DFT results

As measured, As4S4 (P21/c) has a bulk modulus of 8.1 GPa (energy-dispersive X-ray diffraction). Calculations on realgar (As₄S₄) (space group P2₁/c) with r2SCAN+rVV10 yield a bulk modulus B of 14 GPa. With DFT-r2SCAN, we obtain for interstitial H in MnCo (space group Pm-3m) a H binding energy (one added atom) of 0.05 eV, a partial atomic volume of a single added H atom of 3.8 Å3, a M_tot(host cell + one H atom) − M_tot(host cell) of 0.79 μB and a drop in the cell's total magnetization with one H atom added of -0.79 μB. With DFT-HSE06, we obtain for yttrium silver oxide (Y₃AgO₆) (space group P1̄) a computed band gap of 2.46 eV. Calculations on SrNi2Al3 (space group Cmcm) with DFT-r2SCAN yield a bulk modulus B of 91 GPa. With DFT-r2SCAN, we obtain for the (116) surface plane of ScPd₇ intermetallic (space group I4/mmm) a surface energy γ of 1.71 J/m². Calculations on the (10-12) surface of Ta4Si3N8 (space group P63/mmc) with DFT-r2SCAN yield a surface energy γ of 1.83 J/m². When CsAlF4 (P-62m) is measured, the volume is 16.12 Å³/atom (diffraction). Calculations on cesium aluminum fluoride (CsAlF₄) (space group P4/mbm) with r2SCAN+rVV10 yield an average volume per atom of 14.7 A^3/atom. With DFT-HSE06, we obtain for Na₂TiGeO₅ (space group P4/nmm) a ΔEf of -2.32 eV per atom. Calculations on KNa₂Ba₂H₅Br₂ (space group I4/mmm) with DFT-r2SCAN yield a net magnetization of 0.00 μ_B/atom. With r2SCAN+rVV10, we obtain for indium selenide (InSe) (space group Pnnm) an average volume per atom of 26.3 A^3/atom. Calculations on Ba₃SrZrW₃O₆N₆ (space group Cc) with r2SCAN+rVV10 yield a density of 7.76 g/cm³, an energy relative to competing phases of 81 meV per atom and a cohesive energy Ec of 6.36 eV per atom. With r2SCAN+rVV10, we obtain for the (001) surface of Y2Sc2O (space group P4/mmm) a surface energy γ of 1.32 J/m².